Computed values

Q: What does HSE06 hybrid DFT give for MoOCl<sub>2</sub> (C2/m, no. 12)?
A: The lattice constant a is 14.915 Å, the lattice constant b is 3.754 Å, the lattice constant c is 6.591 Å and the cell angle β is 104.69 degrees.
Experiment gives it a = 12.721, b = 3.755, c = 6.524 Å (monoclinic NbOCl2-type layered, on the paper's own axes).

Task: estimate the RPBE result for AlAs.
Answer: lattice constant a 5.772 Å
Experiment gives it a = 5.661 Å (zincblende, 298 K).

Task: estimate the revPBE+D3 result for chalcopyrite AgGaSe<sub>2</sub>.
Answer: lattice constant a 5.982 Å and lattice constant c 10.872 Å
In experiments on it, a = 5.988, c = 10.884 Å.

Q: What does PBE+D3 give for B2 ScCu (Pm-3m, no. 221)?
A: The lattice constant a is 3.203 Å.
In experiments on it, a = 3.256 Å (diffraction).

Q: What does vdW-DF2 give for Mg2Si (Fm-3m)?
A: The lattice constant a is 6.408 Å.
Experiment gives it a = 6.338 Å (300 K).

Task: estimate the vdW-DF3-opt2 result for OsO<sub>4</sub> (C2/c, no. 15).
Answer: lattice constant a 9.307 Å, lattice constant b 4.427 Å, lattice constant c 8.477 Å and cell angle β 116.55 degrees

Task: estimate the LAK result for ferroelectric LiTaO<sub>3</sub>.
Answer: lattice constant a 5.161 Å and lattice constant c 13.891 Å
In experiments on it, a = 5.153, c = 13.78 Å (rhombohedral perovskite).

Task: estimate the HSE06 hybrid DFT result for Heusler Ni<sub>2</sub>TiAl.
Answer: lattice constant a 5.845 Å
Measurements on it find a = 5.865 Å (L2_1).

Task: estimate the r2SCAN meta-GGA result for orthorhombic GeS<sub>2</sub> (Fdd2, no. 43).
Answer: lattice constant a 11.673 Å, lattice constant b 22.712 Å and lattice constant c 7.280 Å
When GeS2 (Fdd2) is measured, a = 11.66, b = 22.34, c = 6.86 Å (diffraction, on the paper's own axes).

Q: What does PBE0 give for tetragonal BiOCl (P4/nmm, no. 129)?
A: The lattice constant a is 3.870 Å and the lattice constant c is 7.909 Å.
As measured, it has a = 3.886 Å (powder).

Task: estimate the HSE06 hybrid DFT result for β-Na2S2 (P63/mmc).
Answer: lattice constant a 4.479 Å and lattice constant c 10.276 Å
Experimentally, it has a = 4.494, c = 10.228 Å (β, Li2O2 type, X-ray diffraction).

Q: What does r2SCAN+rVV10 give for KPb<sub>2</sub>Cl<sub>5</sub> (P2<sub>1</sub>/c, no. 14) (remark: it relaxed far from the starting structure)?
A: The lattice constant a is 8.810 Å, the lattice constant b is 7.871 Å, the lattice constant c is 12.409 Å and the cell angle β is 89.98 degrees.